We ran DFT-HSE06 on Li₃CsCl₄ (I-4m2) and found that its calculated electronic band gap is 6.99 eV.
When zabuyelite (Li₂CO₃) is calculated with DFT-HSE06, the calculated electronic band gap is 7.19 eV. In experiments on it, the optical gap is 7.5 eV (roughly, between 7.1 and 7.6 eV by the onset's assumed shape, at 295 K, by reflection electron energy loss spectroscopy).
We ran DFT-PBE on ScKSi₂O₆ (C2/c) and found that its calculated electronic band gap is 4.83 eV.
When BeSiF₆ (Imm2) is calculated with r²SCAN0, the calculated electronic band gap is 11.05 eV.